According to PBEsol, tetragonal Ba3ZrSn2O9 (space group P4/mmm) has an atomic volume of 14.3 A^3/atom.
At the PBEsol level, cubic KSrHfBiO6 (space group F-43m) (+2.25% (001) biaxial strain) shows an atomic volume of 14.6 A^3/atom.
According to GFN1-xTB (tight binding), tetragonal InGa2N3 (space group I-4m2) has an atomic volume of 14.2 A^3/atom.
At the GFN1-xTB (tight binding) level, Ge11Si3 (space group Cm) shows an atomic volume of 23.8 A^3/atom.
As measured, unstrained Cu (Fm-3m) has a volume of 11.49 Å³/atom (180 K, diffraction). According to PW91, fcc copper ([111] axis strained uniaxially by +1%) has an atomic volume of 11.8 A^3/atom.
When BP (F-43m) is measured, the volume is 11.68 Å³/atom (diffraction). According to PBEsol, zinc-blende boron monophosphide (space group F-43m) has an atomic volume of 11.5 A^3/atom.
At the SevenNet-0 (machine-learned potential) level, rhombohedral In2CS (space group R3m) shows an atomic volume of 20.9 A^3/atom.
At the MACE-MPA-0 (machine-learned potential) level, monoclinic Mg2SnSiP4 (space group C2) shows an atomic volume of 23.1 A^3/atom.
According to PET-OMAD-S (machine-learned potential), trigonal Ge2Sn (space group P-3m1) has an atomic volume of 26.7 A^3/atom.
At the GFN1-xTB (tight binding) level, rhombohedral CoNi3Si8 (space group R-3m) shows an atomic volume of 14.6 A^3/atom.
According to PBE, cubic CoPd (space group Pm-3m) has an atomic volume of 13.5 A^3/atom.
According to MACE-MPA-0 (machine-learned potential), cubic La2TiCoO6 (space group Fm-3m) (pressurized to 4 GPa) has an atomic volume of 12.1 A^3/atom.
Measurements on LiGa (Fd-3m) find a volume of 14.54 Å³/atom (diffraction). According to PET-OMat-S (machine-learned potential), LiGa (space group Fd-3m) has an atomic volume of 15.1 A^3/atom.
At the PET-MAD-S 1.6 (machine-learned potential) level, cubic Li2CuBi (space group Fm-3m) (pressurized to 4 GPa) shows an atomic volume of 15.5 A^3/atom.
According to r2SCAN, orthorhombic TiW2NbC4 (space group Pmm2) (pressurized to 5 GPa) has an atomic volume of 10.7 A^3/atom.
According to PET-OMat-S (machine-learned potential), TaNbC2 (space group P4/mmm) (at 2.5 GPa) has an atomic volume of 11.2 A^3/atom.
At the PBEsol level, rhombohedral BaZrPI (space group R3m) shows an atomic volume of 28.2 A^3/atom.
At the MS2 level, Fe2Co5Ni (space group P4/mmm) shows an atomic volume of 11.0 A^3/atom.
At the WC level, orthorhombic Ag6ZnSi (space group Pmm2) shows an atomic volume of 16.3 A^3/atom.
In the lab, WN (P-6m2) shows a volume of 10.23 Å³/atom (diffraction). According to PET-MAD-S 1.6 (machine-learned potential), hexagonal tungsten mononitride (space group P6_3mc) has an atomic volume of 11.8 A^3/atom.
According to LDA, In2PAs (space group P3m1) (-1.5% uniaxial strain along [0001]) has an atomic volume of 26.0 A^3/atom.
In the lab, GaSe (P63/mmc) shows a volume of 24.13 Å³/atom (diffraction). At the PET-OMAD-S+D3(BJ) (machine-learned potential) level, β-gallium monoselenide (space group P6_3/mmc) shows an atomic volume of 22.9 A^3/atom.
At the r2SCAN+rVV10 level, hexagonal stannic sulfide (space group P6_3/mmc) shows an atomic volume of 22.7 A^3/atom.
In the lab, Sb2Se2Te (R3m) shows a volume of 28.79 Å³/atom (diffraction). At the PET-OMat-S+D3(BJ) (machine-learned potential) level, rhombohedral Sb2Se2Te (space group R3m) shows an atomic volume of 28.1 A^3/atom.
At the PET-OMat-S (machine-learned potential) level, monoclinic Li2Mn3NbO8 (space group C2/m) shows an atomic volume of 11.5 A^3/atom.
At the PBEsol level, Ga2Al2N3P (space group Pm) shows an atomic volume of 12.8 A^3/atom.
At the r2SCAN level, monoclinic Ni2Cu3 (space group C2/m) ([100] axis strained uniaxially by -2%) shows an atomic volume of 10.9 A^3/atom.
According to r2SCAN, hexagonal W5Mo2N7 (space group P-6m2) has an atomic volume of 10.2 A^3/atom.
In experiments on InGaO3 (P63/mmc), the volume is 11.42 Å³/atom (diffraction). At the r2SCAN+D3(BJ)-ATM level, rhombohedral InGaO3 (space group R32) shows an atomic volume of 11.1 A^3/atom.
At the r2SCAN level, trigonal ordered Cd0.5Hg0.5Te (space group P3m1) shows an atomic volume of 35.4 A^3/atom.
According to PBE+U, Cs3Gd2Cl6Br3 (space group R-3c) has an atomic volume of 37.1 A^3/atom.
At the PBE level, tetragonal CdMnTe2 (space group I-42d) shows an atomic volume of 33.6 A^3/atom.